Computed values

Q: What does r2SCAN meta-GGA give for monoclinic Al4 Fe3 Mn2 (C2/m, No. 12) (remark: the magnetic order is undecided)?
A: The net magnetic moment μ is 1.02 μB/atom.

Q: What does r2SCAN meta-GGA give for Y2TeS (R3m)?
A: The net magnetic moment μ is 0.00 μB/atom.

Q: What does r2SCAN meta-GGA give for cubic C1 Co3 Nb3 (Fd-3m, No. 227)?
A: The net magnetic moment μ is 0.63 μB/atom.

Task: estimate the r2SCAN meta-GGA result for tetragonal Ba1 O2 Sr1 (P4/mmm, No. 123).
Answer: net magnetic moment μ 0.00 μB/atom

Task: estimate the HSE06 hybrid DFT result for InGaTe3 (Cc).
Answer: net magnetic moment μ 0.00 μB/atom

Task: estimate the r2SCAN meta-GGA result for InOsO4 (P2/c).
Answer: net magnetic moment μ 0.00 μB/atom

Task: estimate the r2SCAN meta-GGA result for triclinic Cu8 Ga7 O16 Ru1 (P1, No. 1) (remark: the magnetic order is undecided).
Answer: net magnetic moment μ 0.03 μB/atom

Task: estimate the r2SCAN meta-GGA result for Ho4Pd3AgAs4 (Pm) (remark: 4f moments left out).
Answer: net magnetic moment μ 0.00 μB/atom

Task: estimate the r2SCAN+rVV10 result for tetragonal As1 In2 Sb1 (I-42d, No. 122).
Answer: net magnetic moment μ 0.00 μB/atom

Q: What does r2SCAN+rVV10 give for tetragonal Hf2 Nb1 Te2 (I4/mmm, No. 139)?
A: The net magnetic moment μ is 0.00 μB/atom.

Q: What does r2SCAN+rVV10 give for cubic Pb2 Rb2 Te3 (I213, No. 199)?
A: The net magnetic moment μ is 0.00 μB/atom.

Task: estimate the r2SCAN meta-GGA result for rhombohedral Al31 O48 Ta1 (R3, No. 146) (remark: the magnetic order is undecided).
Answer: net magnetic moment μ 0.03 μB/atom

Task: estimate the r2SCAN+rVV10 result for NdGaSi2O7 (P21/c) (remark: 4f moments left out).
Answer: net magnetic moment μ 0.00 μB/atom

Task: estimate the r2SCAN meta-GGA result for tetragonal Al2 Nb3 (P4/mbm, No. 127).
Answer: net magnetic moment μ 0.00 μB/atom

Task: estimate the r2SCAN meta-GGA result for Ba2YbTaO6 (Fm-3m) (remark: the magnetic order is undecided).
Answer: net magnetic moment μ 0.10 μB/atom

Q: What does r2SCAN meta-GGA give for cubic Mg1 Rh7 (Fm-3m, No. 225)?
A: The net magnetic moment μ is 0.00 μB/atom.

Task: estimate the r2SCAN meta-GGA result for rhombohedral Gd2 Ni1 Ru3 (R-3m, No. 166).
Answer: net magnetic moment μ 2.26 μB/atom

Task: estimate the r2SCAN+rVV10 result for monoclinic Mg2 N3 Nb1 (C2/c, No. 15).
Answer: net magnetic moment μ 0.00 μB/atom

Q: What does r2SCAN+rVV10 give for NiCu2 (P-3m1) (remark: the magnetic order is undecided)?
A: The net magnetic moment μ is 0.00 μB/atom.

Task: estimate the HSEsol result for rhombohedral Br4 Cd1 Mg1 (R-3m, No. 166).
Answer: net magnetic moment μ 0.00 μB/atom

Q: What does r2SCAN meta-GGA give for Ca3Al8IrO16 (Cm) (remark: the magnetic order is undecided)?
A: The net magnetic moment μ is 0.11 μB/atom.

Task: estimate the r2SCAN meta-GGA result for WCoSi (Pnma) (remark: the magnetic order is undecided).
Answer: net magnetic moment μ 0.00 μB/atom

Q: What does HSE06 hybrid DFT give for orthorhombic TiO(SO4) (titanyl sulfate) (Pnma, No. 62)?
A: The net magnetic moment μ is 0.00 μB/atom.

Task: estimate the r2SCAN meta-GGA result for cubic Al3 Li1 Rh4 (Im-3m, No. 229).
Answer: net magnetic moment μ 0.00 μB/atom

Q: What does r2SCAN meta-GGA give for hexagonal C1 Ca1 Ni4 (P6/mmm, No. 191)?
A: The net magnetic moment μ is 0.00 μB/atom.

Task: estimate the r2SCAN meta-GGA result for orthorhombic As1 Ge1 Pd4 (Pnma, No. 62).
Answer: net magnetic moment μ 0.00 μB/atom

Q: What does r2SCAN meta-GGA give for Tb2Cu3Ga5 (P-4m2) (remark: 4f moments left out)?
A: The net magnetic moment μ is 0.00 μB/atom.

Q: What does r2SCAN meta-GGA give for tetragonal Ni6 S2 Si1 (I-4m2, No. 119)?
A: The net magnetic moment μ is 0.00 μB/atom.

Task: estimate the r2SCAN+rVV10 result for tetragonal Bi2 Eu3 F4 S4 (I4/mmm, No. 139) (remark: the magnetic order is undecided).
Answer: net magnetic moment μ 1.57 μB/atom
In the lab, it shows a saturation moment per atom of 1.291 μB (polycrystal, saturation value of a Brillouin fit to M(H) at 5 K).

Q: What does r2SCAN meta-GGA give for tetragonal N5 Tm4 Zr1 (I4/m, No. 87) (remark: 4f moments left out)?
A: The net magnetic moment μ is 0.00 μB/atom.

Q: What does r2SCAN+rVV10 give for orthorhombic Ir2 Ta1 Te2 (Pbam, No. 55)?
A: The net magnetic moment μ is 0.00 μB/atom.

Q: What does r2SCANh give for triclinic As6 Bi1 Ga17 O42 (P1, No. 1)?
A: The net magnetic moment μ is 0.00 μB/atom.